At the DFT-PBE level, In₂N₅Sc₂Y in #107 shows an average volume per atom of 13 Å³ per atom.
According to CHGNet 0.3.0 (machine-learned potential), AuCu3-type Sn₃Y (-3.6% uniaxial strain along [111]) has an average volume per atom of 26 Å³ per atom.
According to DFT-PBE, O₆Si₂Sn in #21 has an average volume per atom of 16 Å³ per atom.
At the PET-OMat-S (machine-learned potential) level, cubic caesium lead chloride in #221 (-0.8% biaxial strain in the (111) plane) shows an average volume per atom of 37 Å³ per atom. In experiments on unstrained CsPbCl3 (Pm-3m), the volume is 35.22 Å³/atom (diffraction).
According to PET-MAD-S 1.6 (machine-learned potential), CN₅Zr₆ in #12 (+0.5% biaxial strain in the (010) plane) has an average volume per atom of 12 Å³ per atom.
According to PW91, AlBN₂ in #156 (+3% biaxial strain in the (0001) plane) has an average volume per atom of 9 Å³ per atom.
According to DFT-PBE, Co₅Si₄Y₂ in #64 has an average volume per atom of 14 Å³ per atom.
According to DFT-PBE, lead niobate in #146 (-1% biaxial strain in the (0001) plane) has an average volume per atom of 14 Å³ per atom. Measurements on unstrained PbNb2O6 (R3m) find a volume of 13.62 Å³/atom (diffraction).